* CoSb2O6 (P-31m): DFT-HSE06 (remark: not the ground state) net magnetization 0.33 μB/atom
* IrCo₂Ni, (11-20) film, thickness ≈ 8 Å, Pt substituted for the outermost Co: TM net magnetization 0.93 μB/atom
* UBiTe (P4/nmm): DFT-r2SCAN net magnetization 0.94 μB/atom; vs measured: saturation moment per atom = 0.7333 μB (single crystal, along c, 2 K, VSM magnetisation against field)
* double perovskite La₂ZnIrO₆: r2SCAN+D3(BJ) net magnetization 0.10 μB/atom
* La2MnNiO6 (P21/c), (010) surface, 5.4 Å film: r2SCAN+rVV10 net magnetization 0.50 μB/atom
* thortveitite-type manganese pyrovanadate: DFT-HSE06 net magnetization 0.91 μB/atom
* NaNiO₆I (112̄0) (P312), t_film = 7.4 Å: DFT-r2SCAN net magnetization 0.15 μB/atom
* RaCrS2 (P4/nmm), (100) surface, 9.2 Å film: DFT-r2SCAN net magnetization 1.00 μB/atom
* PdCo₂Ge₂ (101) (P4/mbm), t_film = 8.8 Å: DFT-r2SCAN (remark: doubtful) net magnetization 0.18 μB/atom
* Co2NiCu2 (R-3m), (10-11) surface, 4.3 Å film: DFT-PBEsol net magnetization 0.85 μB/atom
* TiNb₂Ga₂, (100) film, thickness t ≈ 14 Å (ordered-cell indices), Al substitution at the outermost Ga sites: DFT-HSE06 net magnetization 0.21 μB/atom
* Pd₃Ni₂ (001) (C2/c), t_film = 8.6 Å: DFT-PBEsol net magnetization 0.53 μB/atom
* CaMn₂NP (100) (Cmcm), t_film = 5.3 Å: DFT-r2SCAN net magnetization 1.33 μB/atom
* BaVF₆ (112̄0) (R3̄), t_film = 7.4 Å: DFT-HSE06 net magnetization 0.12 μB/atom
* tetragonal cerium niobate: PBEsol+SOC net magnetization 0.15 μB/atom
* MgMnRhPt, (110) film, thickness ≈ 9 Å, Cd substituted for the outermost Mg: DFT-PBEsol net magnetization 1.07 μB/atom
* CoPtSi (110) (F4̄3m), t_film = 7.7 Å: DFT-PBEsol net magnetization 0.15 μB/atom
* CaFe₂Si₂ (101) (I4/mmm), t_film = 3.6 Å: HSE12s net magnetization 0.80 μB/atom
* MoCrMnAl (F4̄3m): DFT-r2SCAN (remark: doubtful) net magnetization 0.51 μB/atom
* CaCu4Zn4, (101) film, about 11 Å thick (on the ordered crystal's own axes), with Mn for the outermost Cu: DFT-HSE06 net magnetization 0.34 μB/atom
* MnPt₅ (100) (Cmmm), t_film = 7.7 Å: DFT-r2SCAN net magnetization 0.79 μB/atom
* VFe₂Pt₂, (001) film, film thickness ca. 8 Å, Miller indices {110} in the underlying tetragonal lattice, Ni substitution at the outermost Pt positions: vdW-DF-C09 (remark: doubtful) net magnetization 0.80 μB/atom
* Co₂GaGe (110) (Fm3̄m), t_film = 8.1 Å: DFT-HSE06 net magnetization 0.67 μB/atom
* Ir2Co5 (R-3m): optB88-vdW net magnetization 1.15 μB/atom
* Cs₂Rb₂RhO₄ (Cm): DFT-PBEsol net magnetization 0.33 μB/atom
* VGeO4 (I41md): DFT-HSE06 net magnetization 0.17 μB/atom
* Mn5Co6Si (Immm), (001) surface, 11.9 Å film: DFT-PBEsol net magnetization 1.73 μB/atom
* Sc₂MnRh₃ (010) (Cmmm), t_film = 19.7 Å: DFT-HSE06 net magnetization 0.79 μB/atom
* CeAu4ZnGa (I-4m2): DFT (LDA) net magnetization 0.07 μB/atom
* UAu₂ (101̄0) (P6/mmm), t_film = 4.1 Å: DFT-PBEsol (remark: not the ground state) net magnetization 1.25 μB/atom
* YTi₂Ga₂ (100) (I4/mmm), t_film = 6.0 Å: DFT-r2SCAN net magnetization 0.73 μB/atom
* Y₂Mo₂Ge₂C, (100) film, thickness t ≈ 9 Å (ordered-cell indices), Cr substitution at the outermost Mo sites: DFT (LDA) net magnetization 0.42 μB/atom